Calculated properties

r2SCAN gives cubic Sr(NO3)2 [Pa-3, no. 205] a modulus of rigidity of 14.0 GPa, a modulus of elasticity of 37.2 GPa, a Poisson's coefficient ν of 0.33, a mass per unit volume of 3.00 g cm⁻³, a bulk modulus B of 37.2 GPa and a universal anisotropy index A^U of 0.90. In experiments on it, the shear modulus is 13.8 GPa (298 K, Hill average of single-crystal elastic constants), the Young's modulus is 30.9 GPa (293 K, Hill average of single-crystal elastic constants), the Poisson's ratio is 0.347 (293 K, Hill average of single-crystal elastic constants), the density is 2.986 g/cm³ and the bulk modulus is 33.66 GPa (293 K, from ultrasonic elastic constants).
r2SCAN gives monoclinic FeSiB [C2/m, no. 12] a modulus of rigidity of 156 GPa, a modulus of elasticity of 376 GPa, a Poisson's coefficient ν of 0.21, a mass per unit volume of 5.25 g cm⁻³, a bulk modulus B of 210 GPa and a universal anisotropy index A^U of 0.66.
r2SCAN+rVV10 predicts that tetragonal CuInGa4Se8 [P-42m, no. 111] has a modulus of rigidity of 25.4 GPa, a modulus of elasticity of 64.5 GPa, a Poisson's coefficient ν of 0.27, a mass per unit volume of 5.35 g cm⁻³, a bulk modulus B of 46.9 GPa and a universal anisotropy index A^U of 1.2.
r2SCAN+U predicts that rhombohedral Sc2AlCrO6 [R3, no. 146] has a modulus of rigidity of 103 GPa, a modulus of elasticity of 264 GPa, a Poisson's coefficient ν of 0.28, a mass per unit volume of 4.32 g cm⁻³, a bulk modulus B of 197 GPa and a universal anisotropy index A^U of 0.18.